Calculated properties

| formula | symmetry | case | functional | remark | result | experiment |
|---|---|---|---|---|---|---|
| brannerite-type zinc metavanadate | C2/m | -3.6% uniaxial strain along [010], other dimensions held | LDA | doubtful | mean electron effective mass 1.86 electron masses | - |
| Zn₂BiBr | R3m | - | PBEsol+D3(BJ) | doubtful | mean Fermi velocity 3.624 10⁵ m/s | - |
| Bi3V3N8 | Pm | - | vdW-DF-C09 | doubtful: the k-points may have missed a band edge, or a crossing of bands | calculated band gap 0.73 eV | - |
| InGaSe₂ | - | two-dimensional crystal | PET-OMAD-S+D3(BJ) (machine-learned potential) | - | lowest optical phonon at the zone centre (negative if imaginary) 39.10 cm⁻¹ | - |
| HfTiO₄ (hafnium titanate) | I-4m2 | -1% biaxial strain in the (100) plane | SevenNet-0 (machine-learned potential) | - | energy relative to the unstrained cell 2.529 meV/atom; mean in-plane stress, positive in tension -3.110 GPa | - |
| 2H-CuInO2 | P63/mmc | +0.8% biaxial strain in the (11-20) plane | PET-MAD-S 1.6+D3(BJ) (machine-learned potential) | - | lowest optical phonon at the zone centre (negative if imaginary) 36.86 cm⁻¹ | - |
| BaAl₂SnO₆ | R32 | - | HSE06@PBE | - | calculated smallest direct gap 1.690 eV | - |
| zinc-blende CdS | F-43m | -1% uniaxial strain along [001] | r2SCAN | - | volume 25.3 Å³ per atom | unstrained CdS (F-43m): volume = 24.81 Å³/atom (diffraction) |
| W3Nb3PtAg | Pmmm | - | LDA (VWN) | - | density of states within about 0.2 eV of the Fermi level 1.000 states/eV per atom | - |
| PbB₂CGe | Ima2 | at 12 GPa | revPBE | - | calculated band gap 0.00 eV | - |
| Ca₂SnSb | Amm2 | +0.8% biaxial strain in the (010) plane | PBEsol | - | density of states within about 0.2 eV of the Fermi level 0.582 states/eV per atom; mean Fermi velocity 4.808 10⁵ m/s; mean in-plane stress, positive in tension 0.619 GPa | - |
| Rb₄Br₃Cl | Pm-3m | - | PBE | - | calculated smallest direct gap 4.319 eV | - |